Task: estimate the hybrid DFT (HSE06) result for La₂Ge₂Se [R3̄m, No. 166] (under 4 GPa).
Answer: cell volume per atom 25 Å³/atom

In the lab, CoSc2 (I4/mcm) shows a volume of 19.04 Å³/atom (diffraction).
Q: What does SevenNet-0 (machine-learned potential) give for CoSc₂ [I4/mcm, No. 140]?
A: The cell volume per atom is 19 Å³/atom.

Task: estimate the AM05 result for GaBAs2 [R3m].
Answer: cell volume per atom 18 Å³/atom

Q: What does PET-MAD-S 1.6 (machine-learned potential) give for wurtzite ZnTe [P63mc] (+1.5% biaxial strain in the (10-10) plane)?
A: The strain energy Es is 3.754 meV atom⁻¹ and the half-trace of the in-plane stress tensor (compression negative) is 1.364 GPa.

Q: What does r2SCAN0 give for ScIn₃Se₆ [R3m, No. 160]?
A: The theoretical direct gap Eg,dir is 2.264 eV.

Task: estimate the DFT-PBEsol result for TaNi5Al4 [P4/mmm] (remark: without LO-TO splitting).
Answer: highest-frequency Γ mode without LO–TO splitting 350 cm^-1

Task: estimate the DFT-PBEsol result for YScInN₃ [I4mm, No. 107].
Answer: average electron effective mass 0.28 m_e

Task: estimate the hybrid DFT (HSE06) result for ordered Sn₀.₂₅Si₀.₇₅O₂ [Pmmm, No. 47] (using the GeSi₃O₈ cell parameters).
Answer: theoretical direct gap Eg,dir 6.394 eV

Q: What does r2SCAN+SOC give for ScZrRh₆ [P4/mmm, No. 123]?
A: The density of states within about 0.2 eV of the Fermi energy is 0.860 states/eV per atom.

Task: estimate the DFT (r2SCAN) result for Sc₂PC [R3̄m, No. 166] (using the Sc₂PO cell parameters).
Answer: phonon-induced electrical resistivity parallel to the basal plane at 300 K 13.44 μΩ-cm, phonon resistivity ρph parallel to c at T = 300 K 15.40 μΩ-cm, EPC constant λ 0.383 and electron mean free path (EMFP) at 300 K 7.839 nm

Task: estimate the BEEF-vdW result for Sr₂Ca₂Zn₂BiAs₃ [Cm, No. 8].
Answer: SrCaZnAs₂–SrCaZnBi₂ mixing energy (Cmc21 endmembers as reference) 14.53 meV atom⁻¹

Task: estimate the DFT-PBEsol result for AlAu [P3̄m1, No. 164] (superlattice with 2/2 periodicity).
Answer: cell volume per atom 17 Å³/atom

Q: What does vdW-DF-cx give for LaBi₂O₄Br [P4/mmm, No. 123] (remark: without LO-TO splitting)?
A: The highest-frequency Γ mode without LO–TO splitting is 499 cm^-1.

Task: estimate the HSE12 result for YZn2Ga2 [Fmmm].
Answer: cell volume per atom 18 Å³/atom

Task: estimate the DFT (r2SCAN) result for BSi₂P [I4̄2d, No. 122] (under 8 GPa) (remark: without LO-TO splitting).
Answer: highest-frequency Γ mode without LO–TO splitting 820 cm^-1

Q: What does DFT-PBEsol give for SrGeSO₆ [P312, No. 149]?
A: The static k value is 11.